La6SbBi5 (C2/m) by PET-OMat-S (machine-learned potential) → lowest optical phonon at the zone centre (negative if imaginary) 50.97 cm⁻¹
ordered HgSn<sub>0.5</sub>Ge<sub>0.5</sub>As<sub>1.5</sub>P<sub>0.5</sub> (P1) by MACE-MPA-0+D3(BJ) (machine-learned potential) → transverse speed of sound in a polycrystal 1.409 km/s, elastic Debye temperature 160.3 K
Fe<sub>7</sub>Ni<sub>2</sub>, (0001)-oriented slab, about 7 Å thick ({111} on the underlying cubic axes), with Co for the outermost Fe by PBEsol+DMFT → largest lasting moment of a d shell in the paramagnet 2.359 μB, largest instantaneous moment of a d shell 2.642 μB
Co<sub>4</sub>Ir (I4/mmm), (001) surface, 8.5 Å film by DFT-r2SCAN → net magnetic moment 1.64 μB/atom
CoFeGaHf (F-43m) by vdW-DF-cx → density of states within about 0.4 eV of the Fermi level 0.496 states/eV per atom
Co<sub>4</sub>Pt<sub>3</sub> (I4/mmm), (001) surface, 12.5 Å film by DFT-r2SCAN → density of states within about 0.2 eV of the Fermi level 0.946 states/eV per atom, spin polarisation near the Fermi level -67.26 %, largest spin moment on one atom 2.122 μB
WC-type ruthenium monoboride, Mg<sub>Ru</sub> center, 1 in 18 by r2SCAN+SOC → density of states within about 0.4 eV of the Fermi level 0.290 states/eV per atom
Au<sub>3</sub>Y<sub>4</sub>Zn (P4/mmm) by PET-OMat-S (machine-learned potential) → elastic constant C44 32.66 GPa, Poisson's ratio (Hill average) 0.324, longitudinal speed of sound in a polycrystal 3.542 km/s, transverse speed of sound in a polycrystal 1.806 km/s, elastic Debye temperature 211.1 K
Fe<sub>3</sub>Ni<sub>2</sub> (Pmna), (100) surface, 8.0 Å film by BEEF-vdW → density of states within about 0.2 eV of the Fermi level 1.032 states/eV per atom, spin polarisation near the Fermi level -69.43 %, largest spin moment on one atom 2.780 μB
Mo<sub>4</sub>Nb<sub>5</sub> (P-3m1), (10-10) surface, 7.8 Å film by BEEF-vdW → work function 4.01 eV
wolframite-type magnesium molybdate, (001) surface, 4.9 Å film by DFT-PBEsol → surface energy 0.69 J/m2
AgSe<sub>3</sub>Sn<sub>2</sub> (Immm) by PET-OMat-S (machine-learned potential) → formation energy -0.33 eV/atom
Cd<sub>3</sub>Hg<sub>3</sub>S<sub>5</sub>Se (P1), In<sub>Hg</sub> center (site 1 of 3), 1 in 9 by DFT-r2SCAN → lattice constant a 4.223 Å, lattice constant b 8.437 Å, lattice constant c 9.405 Å, mean distance from the doped site to its 4 nearest neighbours 2.500 Å, change in volume per atom 0.861 %
Ca<sub>2</sub>Ni<sub>2</sub>Zn (Immm), (100) surface, 8.2 Å film by DFT-r2SCAN → surface energy 1.01 J/m2
At<sub>2</sub>Cd (R-3m), 2D form, 4 layers by rVV10 (remark: doubtful) → hole mass (harmonic mean over directions) 0.626 m_e
Ti2AlN (P63/mmc), Na substituting for Ti, 1 in 16 by DFT-PBEsol → density of states within about 0.4 eV of the Fermi level 0.435 states/eV per atom
Na<sub>2</sub>PS<sub>4</sub>Tl (I-42m) by DFT-r2SCAN → mean electron effective mass 1.38 m_e
Pb<sub>7</sub>S<sub>5</sub>Se<sub>2</sub> (P-1), Au<sub>Pb</sub> center (site 1 of 4), 1 in 14 by DFT-HSE06 → calculated widest gap near the Fermi level 0.889 eV, calculated gap between filled and empty levels 0.000 eV
Cl<sub>4</sub>F<sub>2</sub>OsRb<sub>2</sub> (C2/m), Rb<sub>i</sub><sup>×</sup> center, 36-atom cell, from the pure elements by DFT-r2SCAN → formation energy -0.85 eV
AgAuAl2O4 (P-6m2) by DFT-HSE06 → calculated smallest direct gap 2.766 eV
ordered BaTe<sub>0.75</sub>Se<sub>0.25</sub> (Im-3m) by DFT-PBEsol → volume 34.9 Å³/atom
Al<sub>4</sub>SrY (F-43m), Vac<sub>Al</sub><sup>×</sup> center, 24-atom cell by DFT-HSE06 → density of states within about 0.4 eV of the Fermi level 0.453 states/eV per atom
BPt<sub>2</sub> (Pnnm), (010) surface, 8.4 Å film by r2SCAN+SOC (remark: doubtful) → density of states within about 0.2 eV of the Fermi level 0.309 states/eV per atom
ordered BaIn<sub>0.5</sub>Ga<sub>1.5</sub>O<sub>4</sub> (R-3m) by MACE-MPA-0 (machine-learned potential) → formation energy -2.00 eV/atom
Mg<sub>2</sub>SrY (P4/mmm), (110) surface, 5.6 Å film by DFT-r2SCAN → work function 3.19 eV
ordered In<sub>0.25</sub>Al<sub>0.75</sub>N (Amm2), Al<sub>In</sub><sup>×</sup> center, 32-atom cell, from the pure elements by DFT-HSE06 (remark: doubtful: it includes the strain energy of another functional's geometry) → formation energy -3.69 eV
AgGeSc (P-6m2) by vdW-DF-cx (remark: doubtful: it includes the strain energy of another functional's geometry) → formation energy -0.50 eV/atom
hexagonal Laves phase GdOs<sub>2</sub> by DFT-PBEsol → volume 17.7 Å³/atom; vs experiment: volume = 18.05 Å³/atom (diffraction)
LuNb<sub>2</sub>O<sub>8</sub>Y (P2), Vac<sub>O</sub><sup>×</sup> center (site 4 of 4), 24-atom cell by DFT-PBEsol → calculated widest gap near the Fermi level 2.694 eV, calculated gap between filled and empty levels 0.563 eV
Br<sub>6</sub>Rb<sub>2</sub>Zr (Fm-3m) by DFT (LDA) (remark: doubtful: it includes the strain energy of another functional's geometry) → formation energy -1.89 eV/atom
As<sub>4</sub>Ca<sub>2</sub>MnNi<sub>3</sub> (C222) by DFT (LDA) → density of states within about 0.4 eV of the Fermi level 0.494 states/eV per atom, spin polarisation near the Fermi level 5.13 %, largest spin moment on one atom 3.707 μB
Pb<sub>6</sub>Se<sub>5</sub> (C2/m) by MACE-MPA-0 (machine-learned potential) → volume 30.9 Å³/atom